First-principles data

RbCsTe (space group Pnma) was studied in r2SCAN, where its mass per unit volume equals 3.86 g/cm^3, its energy relative to competing phases equals -17 meV atom⁻¹ and its cohesive energy equals 2.47 eV atom⁻¹. sodium tetrachlorozincate (space group Fd3̄m) was studied in r2SCAN, where its E_form equals -1.8 eV atom⁻¹. Within r2SCAN, ZrY₂Ge₂ (space group P4/mbm) is found to have a mass per unit volume of 6.00 g/cm^3, a cohesive energy of 5.19 eV atom⁻¹ and a density of states at the Fermi energy of 0.777 per eV per atom. Cs2Pb3S4 (space group C2/c) was studied in r²SCAN+rVV10, where its net spin moment equals 0.0 Bohr magnetons per atom. TaAcBa₂O₆ (space group C2/m) was studied in r2SCAN, where its E_form equals -3.3 eV atom⁻¹. Within r2SCAN, Mo₂VNbB₄ (space group Amm2) is found to have an E_form of -0.7 eV atom⁻¹. Fe3Ir3Ga2 (space group P-4m2) was studied in r2SCAN, where its net spin moment equals 1.2 Bohr magnetons per atom. Within r²SCAN+rVV10, ReNbO₅Cl₂ (space group Cm) is found to have a mean atomic volume of 18 Å3/atom. Within r²SCANh, Ba₂Se₂O₇ (space group Pm) is found to have a computed bandgap of 5.0 eV. LiCuMnS2 (space group P2/m) was studied in r2SCAN, where its mass per unit volume equals 3.86 g/cm^3, its energy relative to competing phases equals 10 meV atom⁻¹ and its cohesive energy equals 3.88 eV atom⁻¹. In the lab, LaAsTe (Pnma) shows a volume of 28.05 Å³/atom (153 K, diffraction). LaAsTe (space group Pnma) was studied in PBE, where its mean atomic volume equals 29 Å3/atom. The (112) face of Pd₂MgSi₂ (space group I4/mmm) was studied in r2SCAN, where its γ_surf equals 1.0 J/m2. Within PBE, inverse perovskite InSc₃N is found to have a shear elastic modulus of 82 GPa and a Young modulus of 195 GPa. Within PBEsol, AgSrP (space group P6₃/mmc) is found to have a computed smallest direct band-gap energy E_g,dir of 0.21 eV. chlorine dioxide (space group Pbca) was studied in r²SCAN+D4, where its mean atomic volume equals 16 Å3/atom. Within r²SCANh, defect chalcopyrite CdAl2S4 (space group I-4) is found to have an E_form of -1.2 eV atom⁻¹.